Relaxed structures from a DFT study of Ba on Ga's site in GaAs (F-43m)

They can include metastable forms and reference structures, such as a clean host or a free molecule. Learned potentials proposed many of the starting structures, and made any amorphous part.

A periodic cell (As27BaGa26, charge -1), relaxed in r2SCAN:
54
Lattice="-8.502 0 8.502 0 8.502 8.502 -8.502 8.502 0" pbc="T T T"
Ga -2.823 0.146 2.834
Ga -5.662 2.891 2.844
Ga -8.5 5.608 2.973
As -4.256 4.334 4.249
As -7.087 7.157 4.236
As -9.889 10.025 4.238
Ga -11.365 5.735 5.635
Ga -5.673 0.142 5.683
Ga -2.85 2.898 5.658
Ga -5.694 5.735 5.683
Ga -8.522 8.562 5.66
Ga -8.561 2.815 5.764
As -7.098 4.293 7.093
As -9.93 7.137 7.076
As -4.249 7.155 7.077
As -12.77 10.023 7.119
As -7.074 9.967 7.075
As -9.924 12.803 7.085
Ga -11.236 2.811 8.448
Ga -14.025 5.6 8.503
Ga -2.971 5.619 8.487
Ga -8.501 5.731 8.505
Ga -11.346 8.561 8.485
Ga -5.664 8.557 8.52
Ga -8.505 11.362 8.5
Ba -8.458 15.943 8.517
Ga -5.755 2.838 8.563
As -15.7 9.886 9.805
As -9.911 4.292 9.91
As -7.071 7.133 9.937
As -12.769 7.154 9.918
As -9.929 9.966 9.931
As -4.238 10.013 9.893
As -12.844 12.727 9.919
As -7.087 12.804 9.918
As -10.529 15.047 10.52
Ga -8.443 2.835 11.252
Ga -11.323 5.735 11.314
Ga -14.218 8.646 11.287
Ga -8.486 8.557 11.344
Ga -11.355 11.391 11.351
Ga -14.124 14.249 11.381
As -15.586 12.726 12.661
As -9.928 7.154 12.76
As -12.754 9.944 12.75
As -7.113 10.012 12.77
As -12.741 15.777 12.765
As -9.915 12.711 12.853
Ga -8.521 5.612 14.033
Ga -11.297 8.641 14.212
Ga -14.153 11.388 14.15
As -14.964 15.017 14.952
As -12.646 12.704 15.59
As -9.801 9.848 15.705
